Compound & Symmetry & Case & Functional & Result & experimental value \\
\hline
(001) NaAl$_{12}$ surface & I4/mmm & - & r2SCAN & work function 4.05 eV & - \\
Cu2ZnSnTe2Se2 & C2 & - & r2SCAN+rVV10 & magnetic moment per atom 0.00 Bohr magnetons per atom & - \\
chalcopyrite ZnGeSb2 & I-42d & - & r2SCAN & shear modulus G 32 GPa; E-modulus 80 GPa & - \\
TiZnAl$_2$ & P4/mmm & - & r2SCAN & formation energy per atom -0.42 eV/atom & TiZnAl2 (alloy, Pm-3m): formation enthalpy -140 kJ/mol (300 K, direct drop calorimetry) \\
spinel magnesium scandium sulfide & - & - & the study of doping limits (r2SCAN+rVV10, against HSE06's band edges) & n-type Fermi-level pinning position below the conduction band edge -0.15 eV; E$_F$ − E$_V$ at the p-type doping limit 0.41 eV; lower of the n-type and p-type doping limits -0.15 eV & - \\
Pb16Tm7ScSb8O48 & C2 & (111) surface & r2SCAN & surface formation energy 1.11 J/m^2 & - \\
V5AlC2 & Cmcm & (130) surface & r2SCAN & surface formation energy 2.43 J/m^2 & - \\
Y13Co2 & P-1 & - & r2SCAN & maximum on-site magnetic moment 0.22 μ_B; saturation magnetization 0.00 T; abs(P(E$_F$)) 0.00 %; energy of the lowest non-ferromagnetic order relative to the ferromagnetic state -7 meV per magnetic atom & - \\
(021) BiZn$_8$In$_7$Al$_8$O$_{32}$ surface & C2/m & - & r2SCAN & ionization potential (IP) 5.80 eV & - \\
OsSbTe & P2$_1$/c & - & r2SCAN+rVV10 & density 10.94 g/cm3; energy above the convex hull of competing phases -12 meV atom⁻¹; E$_{coh}$ 4.77 eV/atom & density 10.96 g/cm³ (arsenopyrite type, 298 K, X-ray density) \\
magnesium pyrovanadate (Mg$_2$V$_2$O$_7$) & P-1 & - & the study of doping limits (r2SCAN, against HSE06's band edges) & n-type Fermi-level pinning position below the conduction band edge 0.16 eV; E$_F$ − E$_V$ at the p-type doping limit 1.92 eV & - \\
(101) TlCu$_4$Se$_3$ surface & P4/mmm & - & r2SCAN & surface formation energy 0.29 J/m^2 & - \\
β-iron tetraphosphide & - & - & r2SCAN & theoretical band-gap energy 1.10 eV & FeP4 (monoclinic, P21/c): band gap 0.32 eV (300 K, thermal gap, twice the resistivity activation energy, resistivity vs temperature) \\
Ba$_2$Sb$_2$O$_7$ & Imma & - & r2SCAN & mean atomic volume 14.8 A^3/atom & - \\
(001) KGaSb$_4$ surface & Pnma & - & r2SCAN+rVV10 & surface formation energy 0.54 J/m^2 & - \\
Bi2SeS2 & R3m & - & r2SCAN+D4 & magnetic moment per atom 0.00 Bohr magnetons per atom & - \\
(100) SrCu$_4$Sn$_2$ surface & I4/mcm & - & PBEsol & work function 3.05 eV & - \\
(40-1) As$_2$TeSe$_6$ surface & C2/m & - & r2SCAN+D4 & surface formation energy 0.18 J/m^2 & - \\
Ag$_2$HgSiTe$_2$Se$_2$ & C2 & interstitial aluminum & the study of a defect (r2SCAN+rVV10, against HSE06's band edges) & defect formation enthalpy at mid-gap E$_F$ under the growth conditions most favourable to the defect 1.88 eV; interstitial E$_f$ at E$_F$ = E$_g$/2 (elemental chemical potential) 0.53 eV & - \\
Hf$_2$AlN MAX phase & - & - & r2SCANh & formation energy per atom -1.19 eV/atom & - \\
Ca$_7$MgGe$_{16}$O$_{40}$ & Cm & - & r2SCANh & theoretical band-gap energy 4.69 eV & - \\
CsCu$_3$S$_2$ & P-3m1 & - & r2SCAN & density 3.93 g/cm3; energy above the convex hull of competing phases -36 meV atom⁻¹; E$_{coh}$ 3.67 eV/atom & - \\
LaZrSbO$_6$ & P312 & - & HSE06 & theoretical minimum direct band gap 5.08 eV & - \\
β-gallium(II) sulfide & - & - & r2SCAN+rVV10 for the defects, against the other code's G0W0 band edges & p-type Fermi-level pinning energy relative to the G₀W₀ valence band maximum 0.13 eV; E$_{CBM}$(G0W0) − E$_F$ at the n-type doping limit -0.47 eV & - \\
Ag$_2$CdSnTeSe$_3$ & Cm & - & r2SCAN+rVV10 & formation energy per atom -0.34 eV/atom & - \\
InPO$_4$·H$_2$O & P-1 & - & r2SCAN & separation between the STH level and the top of the valence band 2.51 eV; STH binding energy 1.07 eV & - \\
Sr$_3$InO & Pm-3m & - & r2SCAN & shear modulus G 30 GPa; E-modulus 72 GPa & - \\
ScIn$_3$Se$_6$ & R3 & - & HSE06 & theoretical minimum direct band gap 1.35 eV; theoretical E$_{gap}$ with SO coupling 1.16 eV & - \\
Pd4Ag3 & R-3m & - & r2SCAN & magnetic moment per atom 0.00 Bohr magnetons per atom & - \\
MnCo3Ga4 & P4/mmm & - & r2SCAN & equilibrium crystal shape (ECS) elongation 1; flatness of the equilibrium crystal habit 1.04; average surface energy of the equilibrium crystal shape 1.443 J/m^2; nanoparticle formation energy (size 5 nm) -0.036 eV/atom; sphericity (Wulff construction) 0.92 & - \\
SrZrGeO$_5$ & C2/c & - & r2SCAN+rVV10 & shear modulus G 38 GPa; E-modulus 102 GPa & - \\
β-zirconium nitride chloride & - & - & r2SCAN+rVV10 & formation energy per atom -2.19 eV/atom & - \\